compound & space group & system & theory & remark & result & experimental value \\
\hline
spinel CdSc$_2$S$_4$ & - & at the r²SCAN equilibrium geometry & mBJ & - & computed least direct gap 1.89 eV & band gap 2.3 eV (spinel) \\
zinc-blende BeSe & F-43m & on the r2SCAN structure & DD-RSH-CAM with spin-orbit coupling & - & computed least direct gap 5.81 eV & smallest direct gap 5.5 eV (zincblende, direct gap at zone centre) \\
GdPd & Cmcm, orthorhombic & - & r2SCAN+D3 & - & energy of formation -0.84 eV/atom & formation enthalpy -165 kJ/mol (298 K, high temperature calorimetry) \\
Nb$_5$Ga$_3$ & I4/mcm, tetragonal & - & DFT (r2SCAN) & - & lattice constant a 10.311 Å; lattice constant c 5.054 Å & a = 10.32, c = 5.06 Å (W5Si3 type) \\
hcp Tc & P6$_3$/mmc, hexagonal & - & MS2 & - & longitudinal speed of sound 6.63 km/s; transverse speed of sound 3.43 km/s; Debye temperature 472 K & longitudinal speed of sound 6220 m/s (hcp, polycrystal, 298 K), transverse speed of sound 3270 m/s (hcp, polycrystal, 298 K), Debye temperature 411 K (A3) \\
Ag2Nb(S2)(P2S6) & Pnma & on the r2SCAN structure & r2SCANh & - & computed band gap 2.56 eV & - \\
WOCl$_4$ & I4, tetragonal & - & DFT-PBE & - & computed band gap 1.92 eV & - \\
half-Heusler MnNiSb & F$\bar{4}$3m, cubic & - & HSE06+D3 & - & lattice constant a 5.841 Å & a = 5.905 Å (diffraction) \\
HgCdSBr & Cmmm & - & DFT (r2SCAN) & - & volume 27.8 Å³/atom & - \\
B3 BeTe & - & - & DFT-PBE & - & volume 22.8 Å³/atom & - \\
monoclinic CrS & - & - & r2SCANh & - & computed least direct gap 1.47 eV & - \\
hardystonite (Ca$_2$ZnSi$_2$O$_7$) & - & - & HSEsol & of the electrons alone, at long wavelengths & refractive index 1.67; birefringence 0.00793 & refractive index 1.6624 (hardystonite, at 589 nm, along c) \\
TiOCl & Pmmn, orthorhombic & - & r2SCANh & - & computed band gap 1.62 eV & band gap 2.0 eV (orthorhombic FeOCl type, optical spectroscopy) \\
rocksalt LaP & Fm$\bar{3}$m, cubic & - & vdW-DF2 & - & lattice constant a 6.193 Å & a = 6.02 Å (cubic) \\
CdI2-type TiCl$_2$ & - & - & DFT (LDA) & - & net moment 0.00 μB/atom & - \\
cubic Laves phase LaAl2 & Fd-3m & - & DFT (r2SCAN) & - & volume 22.3 Å³/atom & - \\
1T-FeI$_2$ & - & - & r2SCAN+rVV10, corrected for spin-orbit coupling & - & energy of formation -0.25 eV/atom & formation enthalpy -24.2 kcal/mol (298 K) \\
BaMnO$_3$ & P6$_3$mc, hexagonal & - & BEEF-vdW & without LO-TO splitting & top optical phonon 634 cm-1 & highest zone-centre phonon 660 cm⁻¹ (single crystal, 295 K, Raman) \\
filled skutterudite CeFe4P12 & Im-3 & on the r2SCAN structure & CAM-B3LYP & - & computed least direct gap 4.08 eV & optical gap 0.23 eV (filled skutterudite, optical) \\
B$_2$Bi$_2$O$_7$Zn & Pba2, no. 32 & - & RPBE & - & lattice constant a 11.097 Å; lattice constant b 11.316 Å; lattice constant c 5.002 Å & a = 10.823, b = 11.016, c = 4.884 Å (293 K, diffraction, on the paper's own axes) \\
akimotoite (MgSiO3) & R-3 & - & DFT (r2SCAN) & - & isotropic shear modulus 136 GPa; isotropic Young's modulus 337 GPa; isotropic Poisson's ratio 0.238; elastic constant C11 469 GPa; elastic constant C13 82.1 GPa; elastic constant C33 382 GPa & shear modulus 132 GPa (ilmenite, 298 K, Voigt-Reuss-Hill average), Poisson's ratio 0.24 (akimotoite), C11 472 GPa (ilmenite structure, 298 K), C13 70 GPa (ilmenite, single crystal), C33 382 GPa (ilmenite structure, 298 K); MgSiO3 (phase not stated): Young's modulus 90 GPa (ceramic) \\
double perovskite Sr$_2$InNbO$_6$ & P2$_1$/c, monoclinic & - & PBE+D3 & - & static permittivity 26.6 & Sr2InNbO6 (phase not stated): static permittivity 26 (ceramic, microwave frequency) \\
Fe$_2$TiO$_4$ & Imma, orthorhombic & - & DFT (r2SCAN) & - & lattice constant a 5.841 Å; lattice constant b 5.932 Å; lattice constant c 8.750 Å & - \\
skutterudite LaOs$_4$Sb$_{12}$ & - & - & DFT-PBE & - & energy of formation -0.18 eV/atom & - \\
NaCl-type CsF & - & - & DFT-PBE & - & elastic constant C33 37.4 GPa; elastic constant C44 8.0 GPa; elastic constant C66 8.0 GPa & C44 7.03 GPa (NaCl structure, single crystal, 298 K, adiabatic, ultrasonic) \\
Ba$_2$GaSe$_4$ & P2$_1$/c, monoclinic & - & PBE+D3 & - & lattice constant a 13.170 Å; lattice constant b 6.407 Å; lattice constant c 20.568 Å; cell angle β 104.61 degrees & a = 13.239, b = 6.431, c = 20.643 Å (single crystal, single-crystal X-ray diffraction, on the paper's own axes) \\
CrP$_4$ & C2/c, monoclinic & - & r2SCAN0 & in its own antiferromagnetic order & net moment 0.00 μB/atom & - \\
TlGaTe2 & I4/mcm & - & B3LYP & - & volume 35.3 Å³/atom & volume 30.48 Å³/atom (diffraction) \\
Tm2S3 & Ia-3 & - & r2SCAN+rVV10 & - & lattice constant a 12.438 Å & a = 12.449 Å (θ, Mn2O3 type) \\
Ba2ZnWO6 & Fm-3m & on the r2SCAN+rVV10 structure & DFT (r2SCAN) & of the electrons alone, at long wavelengths & refractive index 2.14; birefringence 0.000 & - \\
CaZn$_2$N$_2$ & P$\bar{3}$m1, trigonal & - & hybrid DFT (HSE06) & - & volume 12.3 Å³/atom & - \\
Cs2MgGe3Se8 & P212121 & - & r2SCAN0 & - & computed least direct gap 3.55 eV & band gap 2.04 eV (orthorhombic) \\